Calculated properties

SeSn in R3m
functional: hybrid DFT (HSE06)
calculated least direct gap: 0.19 eV
calculated band gap with spin-orbit coupling: 0.00 eV
lab value: SeSn (orthorhombic, Pnma): smallest direct gap 1.2 eV (300 K), band gap 0.9 eV

kesterite Ag2S4SiZn
functional: hybrid DFT (HSE06)
calculated least direct gap: 3.02 eV
calculated band gap with spin-orbit coupling: 2.86 eV
lab value: Ag2S4SiZn (Pc): optical gap 3.28 eV (at an unstated temperature, by diffuse reflectance spectroscopy); Ag2S4SiZn (Pc): optical gap 3.28 eV